Calculated properties

| formula | space group | theory | result | experiment |
|---|---|---|---|---|
| RbLa(CN2)2 | R-3m, no. 166 | r²SCAN+rVV10 | ρ_calc 3.38 g/cm3; energy relative to competing phases 76 meV per atom; energy of cohesion 5.72 eV atom⁻¹ | - |
| Rb4BaBi2 | R3m, no. 160 | r2SCAN | V/N 48.3 Å3/atom | - |
| strontium gallium tantalate (Sr2GaTaO6) | I4/m, no. 87 | r²SCAN+rVV10 | V/N 12.2 Å3/atom | volume = 12.27 Å³/atom (298 K, diffraction) |
| PtP2H2 | P-3m1 | r²SCAN+rVV10 | V/N 13.5 Å3/atom | - |
| CaNi2Ge2 | I4/mmm, no. 139 | r²SCAN, for the best-conducting or the mean polarisation | energy of the lowest-lying plasmon mode for the most conducting or the mean polarization 16.06 eV | - |
| RbAgCrO4 | P-3m1 | r²SCAN+rVV10 | net spin moment 0.00 μB/atom | - |
| lithium aluminium sulfate (LiAl(SO4)2) | C2/m, no. 12 | r2SCAN | frequency of the most intense infrared-active mode 1045 cm⁻¹; IR intensity of the strongest mode 1814 km/mol per formula unit; volume-normalized sum of all IR mode intensities 64.90 km/mol per Å³; ratio of strongest-line to total infrared intensity (I_max/I_tot) 22 %; highest zone-centre vibrational wavenumber excluding the longitudinal-optical (LO) shift 1327 cm⁻¹ | - |
| Zr2AsTe2 | R-3m, no. 166 | PBEsol | ρ(300 K) 39.1 μΩ cm | - |